{"formula": "Ga2SeS", "sg": "P-6m2", "xc": "r2SCAN+D3(BJ)", "V/N [A^3/atom]": 23.0}
{"formula": "Nb₃Al₂", "sg": "P4/mbm", "case": "at 10 GPa", "xc": "MACE-MPA-0 (machine-learned potential)", "V/N [A^3/atom]": 16.4}
{"formula": "MgZnCu₂N", "sg": "P4/mmm", "xc": "GGA-PBEsol", "V/N [A^3/atom]": 13.4}
{"formula": "TiB", "sg": "Pnma", "case": "-2.4% biaxial strain in the (010) plane", "xc": "CHGNet 0.3.0 (machine-learned potential)", "V/N [A^3/atom]": 10.5, "experiment": "unstrained TiB (Pnma): volume 10.67 Å³/atom (diffraction)"}
{"formula": "MnRePt₆Ni", "sg": "Fmm2", "xc": "r²SCAN", "remark": "doubtful", "V/N [A^3/atom]": 14.6}
{"formula": "Sr2Ca2Sb2Se", "sg": "I4/mmm", "xc": "HSE", "V/N [A^3/atom]": 34.9}
{"formula": "MnCo2Ge", "sg": "Fm-3m", "case": "+1.5% biaxial strain in the (001) plane", "xc": "MS-PBEl", "V/N [A^3/atom]": 11.6}
{"formula": "NaCaIrH6", "sg": "P4/nmm", "case": "+0.8% biaxial strain in the (001) plane", "xc": "MS-B86bl", "V/N [A^3/atom]": 11.2}
{"formula": "C₈H₆N₂O₂S₄", "sg": "P1̄", "xc": "rVV10", "V/N [A^3/atom]": 12.2, "experiment": "volume 12.81 Å³/atom (298 K, diffraction)"}
{"formula": "C15b MgCu₄Sn", "xc": "r²SCAN", "V/N [A^3/atom]": 14.2}
{"formula": "In₄N₃P", "sg": "Cm", "xc": "r²SCAN", "V/N [A^3/atom]": 17.8}
{"formula": "La4PtCu2Pd", "sg": "Pmm2", "xc": "r2SCAN+rVV10", "V/N [A^3/atom]": 25.0}